{"formula": "Cr2Nb", "sg": "No. 141", "xc": "PET-OMat-S (machine-learned potential)", "volume per atom [Å3/atom]": 14.0, "observed": "Cr2Nb (Fd-3m): volume 14.13 Å³/atom (diffraction)"}
{"formula": "L12 Pd3Ti", "sg": "No. 221", "case": "-1.5% (111) biaxial strain", "xc": "r²SCAN", "volume per atom [Å3/atom]": 14.5, "observed": "unstrained Pd3Ti (Pm-3m): volume 13.94 Å³/atom (diffraction)"}
{"formula": "Pd2W", "sg": "No. 71", "xc": "EAM (force field)", "volume per atom [Å3/atom]": 16.1}
{"formula": "Sn2HfS2Se4", "sg": "P3m1", "xc": "HSE06+D3(BJ)", "volume per atom [Å3/atom]": 23.5}
{"formula": "TiGe2", "sg": "No. 139", "xc": "DFT-LDA", "volume per atom [Å3/atom]": 15.3, "observed": "TiGe2 (Fddd): volume 15.97 Å³/atom (diffraction)"}
{"formula": "TiCs2IBr4Cl", "sg": "No. 107", "xc": "DFT-LDA", "volume per atom [Å3/atom]": 31.2}
{"formula": "CuAuCdGeTe4", "sg": "I-4", "xc": "revPBE0", "volume per atom [Å3/atom]": 30.7}
{"formula": "LiRhCa2N", "sg": "No. 123", "xc": "r2SCAN+D3(BJ)-ATM", "volume per atom [Å3/atom]": 19.1}
{"formula": "B1 CsF", "case": "uniaxial strain ε = -0.8% along [001]", "xc": "rSCAN", "volume per atom [Å3/atom]": 27.0, "observed": "unstrained CsF (Fm-3m): volume 27.11 Å³/atom (diffraction)"}
{"formula": "MgTl2Se4", "sg": "P-42m", "xc": "GGA-PBEsol", "volume per atom [Å3/atom]": 28.7}
{"formula": "Al2Ge", "sg": "No. 164", "xc": "r2SCAN+D3(BJ)", "volume per atom [Å3/atom]": 18.9}
{"formula": "AuTiSc2C", "sg": "No. 123", "case": "under an applied pressure of 4 GPa", "xc": "r²SCAN", "volume per atom [Å3/atom]": 16.2}
{"formula": "Ta2Se", "sg": "No. 129", "case": "+2% (001) biaxial strain", "xc": "rVV10", "volume per atom [Å3/atom]": 20.2, "observed": "unstrained Ta2Se (P4/nmm): volume 18.67 Å³/atom (diffraction)"}
{"formula": "LaRuSn3", "sg": "I4mm", "xc": "r²SCAN", "volume per atom [Å3/atom]": 25.2, "observed": "LaRuSn3 (Pm-3n): volume 23.34 Å³/atom (diffraction)"}
{"formula": "Cu5Au2Ag", "sg": "No. 65", "xc": "GGA-PBEsol", "volume per atom [Å3/atom]": 13.5}
{"formula": "Sn3PtS8", "sg": "No. 166", "xc": "GGA-PBEsol", "volume per atom [Å3/atom]": 22.6}